Simulation summary

Q: What does LAK give for monoclinic Be2Si2PSb3 [C2, #5]?
A: The calculated smallest direct gap is 1.215 eV.

Q: What does r2SCAN+D3(BJ)-ATM+SOC give for SeOF2 [Pca21]?
A: The calculated smallest direct gap is 4.555 eV.

Task: estimate the GW (G0W0@HSE06) result for TaN [I41md] (+2.4% biaxial strain in the (001) plane, other dimensions held).
Answer: calculated smallest direct gap 1.182 eV

Q: What does evGW0@r2SCAN give for tetragonal beryllium gallium aluminum telluride (BeGaAlTe4) [I-4, #82]?
A: The calculated smallest direct gap is 2.642 eV.

Task: estimate the GW (G0W0@r2SCAN) result for orthorhombic In2PdClBr3 [Amm2, #38].
Answer: calculated smallest direct gap 2.675 eV

Task: estimate the GLLB-SC result for tetragonal Ge2Si [I-4m2, #119] (+4.5% shear strain between [001] and [110]).
Answer: calculated smallest direct gap 0.554 eV

Q: What does HSE give for monoclinic gallium niobium oxide (GaNbO4) [C2/m, #12]?
A: The calculated smallest direct gap is 5.427 eV.

Q: What does rVV10 give for monoclinic In2Ga2Se3Te [Cm, #8] (-1% biaxial strain in the (100) plane) (remark: doubtful: the gap is so narrow that the bands may be crossed or inverted)?
A: The calculated smallest direct gap is 0.155 eV.

Task: estimate the CAM-B3LYP result for BeMg3Te4 [Cm] (-1% uniaxial strain along [010]).
Answer: calculated smallest direct gap 5.922 eV

Task: estimate the HSE result for Zn2HgAsI3 [Pm].
Answer: calculated smallest direct gap 1.593 eV

Task: estimate the DD-RSH-CAM result for tetragonal Cs2ZrBr5I [I4mm, #107] (+1.6% biaxial strain in the (100) plane, other dimensions held).
Answer: calculated smallest direct gap 4.855 eV

Q: What does optB88-vdW give for monoclinic Li2Ga2Se3Te [C2, #5] (+2% biaxial strain in the (010) plane)?
A: The calculated smallest direct gap is 1.865 eV.

Task: estimate the HSE result for triclinic RbCdYBr5Cl [P1, #1] (+2% uniaxial strain along [001]).
Answer: calculated smallest direct gap 4.678 eV

In experiments on unstrained ZnSnAs2 (I-42d), the band gap is 0.7 eV (polycrystal, thermal gap from Arrhenius slope of high-temperature conductivity).
Q: What does HSE give for chalcopyrite ZnSnAs2 [I-42d, #122] (-2.4% uniaxial strain along [001], other dimensions held)?
A: The calculated smallest direct gap is 0.717 eV, the energy relative to the unstrained cell is 4.360 meV/atom and the uniaxial stress, positive in tension is -2.322 GPa.

Q: What does r2SCAN+rVV10+SOC give for monoclinic potassium yttrium niobium oxide (KY2NbO6) [C2/m, #12]?
A: The calculated smallest direct gap is 4.256 eV.

Q: What does HISS give for Rb2AuCuSe2 [C2/m] (+2% uniaxial strain along [001])?
A: The calculated smallest direct gap is 2.748 eV.

Task: estimate the r2SCAN+D3(BJ)-ATM result for monoclinic La4N2S3 [C2/c, #15].
Answer: calculated smallest direct gap 2.109 eV

Task: estimate the HSE result for rhombohedral Pb2Cd2S3Se [R-3m, #166] (+3.6% shear strain between [1-100] and [0001]).
Answer: calculated smallest direct gap 1.409 eV, energy relative to the unstrained cell 3.148 meV/atom and shear stress 1.169 GPa

Q: What does LDA give for rhombohedral BaCdSe2O6 [R-3, #148]?
A: The calculated smallest direct gap is 3.709 eV.

Q: What does HSE give for monoclinic lanthanum copper selenide (LaCuSe2) [C2/m, #12]?
A: The calculated smallest direct gap is 2.326 eV.

Task: estimate the DD-r2SCANH result for rhombohedral potassium thallium lead bromide (KTlPb2Br6) [R3, #146].
Answer: calculated smallest direct gap 4.102 eV

Task: estimate the B1WC result for rhombohedral ordered Mg0.8Zn0.2Se [R3m, #160].
Answer: calculated smallest direct gap 2.924 eV

Experiment gives unstrained GaN (hexagonal, P63mc) a band gap of 3.4 eV.
Task: estimate the HISS result for rock-salt GaN [Fm-3m] (+4.5% biaxial strain in the (110) plane, other dimensions held).
Answer: calculated smallest direct gap 3.960 eV, energy relative to the unstrained cell 71.81 meV/atom and mean in-plane stress, positive in tension 25.36 GPa

Q: What does DD-r2SCANH+SOC give for rhombohedral InHCl2 [R-3m, #166]?
A: The calculated smallest direct gap is 5.645 eV.

Task: estimate the rVV10 result for monoclinic ordered Hf0.5Zr0.5Br4 [P2, #3].
Answer: calculated smallest direct gap 2.654 eV

Q: What does HISS+SOC give for monoclinic lutetium scandium gold oxide (LuScAu2O6) [P2/m, #10] (on the lattice of ScGaAu2O6)?
A: The calculated smallest direct gap is 3.275 eV.

Q: What does HSE give for tetragonal LaAgOS [P4/nmm, #129]?
A: The calculated smallest direct gap is 2.355 eV.

Task: estimate the r2SCAN+D4 result for orthorhombic MgCd3S3Te [Pmn2_1, #31] (on the lattice of MgHg3S3Te).
Answer: calculated smallest direct gap 1.876 eV

Task: estimate the GGA-PBEsol result for orthorhombic gallium aluminum antimonide (GaAl2Sb3) [Imm2, #44].
Answer: calculated smallest direct gap 0.892 eV

Q: What does HSE give for monoclinic CaLaZnSbO6 [Cm, #8]?
A: The calculated smallest direct gap is 4.329 eV.

Q: What does LDA give for cubic Cs3TeF [Pm-3m, #221]?
A: The calculated smallest direct gap is 1.994 eV.

Experiment gives Mg0.5Zn0.5O (alloy, P63mc) a band gap of 4.5 eV (film).
Q: What does HSE give for trigonal ordered Mg0.5Zn0.5O [P-3m1, #164] (at 10 GPa)?
A: The calculated smallest direct gap is 4.038 eV.